{"compound": "(NH4)2Zn2P6O18·8H2O", "space_group": "No. 2", "method": "an optimally tuned hybrid with spin-orbit coupling", "computed bandgap energy [eV]": 9.3}
{"compound": "PbFCl-type strontium fluorochloride", "method": "HSE", "computed bandgap energy [eV]": 7.3}
{"compound": "LaCoSi", "space_group": "P4/nmm", "system": "no spin", "method": "GGA-PBE", "computed bandgap energy [eV]": 0.0}
{"compound": "fluorite-type lutetium dihydride", "method": "GGA-PBE", "computed bandgap energy [eV]": 0.0, "experimental value": "band gap = 0 eV (cubic fluorite, metallic, no gap)"}
{"compound": "Zn3Be2Te4Se", "space_group": "No. 5", "method": "HSE", "computed bandgap energy [eV]": 2.9}
{"compound": "rubidium lithium oxide (RbLiO)", "space_group": "No. 64", "method": "optB86b-vdW", "computed bandgap energy [eV]": 2.5}
{"compound": "NaAlSiO4", "space_group": "Pnma", "method": "DD-r2SCANH", "computed bandgap energy [eV]": 9.2}
{"compound": "RaMg2Bi2 intermetallic", "space_group": "No. 164", "method": "HSE", "computed bandgap energy [eV]": 0.8}
{"compound": "lithium tin sulfide (Li2SnS3)", "space_group": "No. 9", "method": "r2SCAN+rVV10", "computed bandgap energy [eV]": 2.5, "experimental value": "Li2SnS3 (C2/c): band gap = 2.38 eV"}
{"compound": "PaIr3", "space_group": "Pm-3m", "method": "GGA-PBE", "computed bandgap energy [eV]": 0.0}
{"compound": "cubic perovskite RbSrCl3", "method": "HSE", "computed bandgap energy [eV]": 6.0}
{"compound": "2H-lead iodide", "method": "HSE", "computed bandgap energy [eV]": 2.9, "experimental value": "band gap = 2.55 eV (a direct gap, at about 4 K, from the exciton series)"}